DFT results

BiMoN$_{3}$ [P4mm]; PET-OMat-S (machine-learned potential); cell volume per atom: 15 A^3/atom
ordered SnS$_{1.25}$Se$_{0.75}$ [Cm], ordered Cm structure with 50% unlike-atom pairs; PBE+D3; computed electronic band gap: 0.8 eV [measured: SnS1.25Se0.75 (alloy, P-3m1): optical gap = 1.71 eV (300 K, piezoreflectance)]
hexagonal LaBr$_{3}$; DFT (r2SCAN); cell volume per atom: 32 A^3/atom [measured: volume = 30.98 Å³/atom (diffraction)]
InSc$_{3}$O$_{6}$ [Cm]; DFT (PBE); formation energy from the elements: -3.0 eV atom⁻¹
ordered Cd$_{0.5}$Zn$_{0.5}$S$_{0.5}$Se$_{0.5}$ [Pmm2], (010) plane strained biaxially by +2%, remaining dimensions unchanged; Stillinger-Weber (force field); strain energy: 9.552 meV atom⁻¹; half-trace of the in-plane stress tensor (compression negative): 3.129 GPa
LaFeSe3 [Pm-3m], on the lattice of LaFeS3; DFT-LDA; magnetization M: 0.3 μ_B/atom
PbSiGe$_{2}$ [R3m]; DFT (PBEsol); N(E) within ~0.2 eV of E$_{F}$: 0.138 states/eV per atom
ordered AlAs$_{0.75}$P$_{0.25}$ [P$\bar{4}$3m]; DFT (PBE); harmonic mean of the directional hole effective masses: 0.254 mₑ; Hill-averaged shear modulus G$_{H}$: 41.52 GPa; VRH Young's modulus: 104.2 GPa; c$_{11}$: 109.0 GPa; c$_{12}$: 51.93 GPa
MnFeCo$_{3}$Ni$_{3}$ [P4mm], -1% uniaxial deformation along [110]; MEAM (force field); strain energy: 0.833 meV atom⁻¹; σ$_{uniaxial}$ (tensile > 0): -2.412 GPa
Pb8S3Se5 [Pm], +1.6% biaxial strain in the (001) plane, other dimensions held; optB88-vdW; harmonic mean of the directional hole effective masses: 0.163 mₑ
LiSbS2 [C2/c]; PET-MAD-S 1.6 (machine-learned potential); total-energy difference E − E_R3m: -149.4 meV atom⁻¹
ordered ScGa$_{0.5}$Al$_{0.5}$O$_{3}$ [R3]; MACE-MPA-0 (machine-learned potential); softest optical mode frequency at q = 0 (negative if unstable): 184.4 cm^-1